| compound | symmetry | system | functional | remark | highest Γ-point phonon frequency [cm⁻¹] | experiment |
|---|---|---|---|---|---|---|
| orthorhombic iron ditelluride | - | -1% uniaxial strain along [010] | PBE | without LO-TO splitting | 265 | - |
| NaLiTa2O6 | Fm-3m | - | MACE-MPA-0+D3(BJ) (machine-learned potential) | without LO-TO splitting | 989 | - |
| In3AlGa2N6 | P31m | - | r2SCAN | without LO-TO splitting | 709 | - |
| TiW | Cmmm | -0.8% biaxial strain in the (010) plane | MACE-MPA-0 (machine-learned potential) | without LO-TO splitting | 226 | - |
| Sn3S5Se | P3m1 | - | SevenNet-l3i5+D3(BJ) (machine-learned potential) | without LO-TO splitting | 331 | - |
| InGaAs2 | P3m1 | - | r2SCAN | without LO-TO splitting | 246 | - |
| NbNiAl2 | I4/mmm | - | PBE | without LO-TO splitting | 324 | - |
| trisodium antimonide (Na3Sb) | Fm-3m | on the lattice of Na3As | MACE-MPA-0 (machine-learned potential) | without LO-TO splitting | 202 | - |
| MgZnO2 | P3m1 | - | MACE-MPA-0+D3(BJ) (machine-learned potential) | without LO-TO splitting | 525 | - |
| K2PbCdCl6 | P4/mmm | - | SevenNet-l3i5 (machine-learned potential) | without LO-TO splitting | 243 | - |
| 6H-barium metatitanate | - | +2% uniaxial strain along [1-100] | PET-MAD-S 1.6 (machine-learned potential) | without LO-TO splitting | 768 | unstrained BaTiO3 (P4mm): highest zone-centre phonon = 515 cm⁻¹ (single crystal, Raman) |
| HfTa2C3 | C2/m | - | PET-OMat-S (machine-learned potential) | without LO-TO splitting | 692 | - |
| Cd5S2Se2Te | I-4m2 | - | PET-OMat-S (machine-learned potential) | without LO-TO splitting | 251 | - |
| zinc-blende cadmium(II) telluride | - | +1.6% uniaxial strain along [001], other dimensions held | PW91 | without LO-TO splitting | 142 | unstrained CdTe (F-43m): highest zone-centre phonon = 141 cm⁻¹ (Raman scattering) |
| YPbSbI2 | P-6m2 | - | rVV10 | without LO-TO splitting | 227 | - |
| γ-TiCu | - | at 4 GPa | PBE | without LO-TO splitting | 312 | - |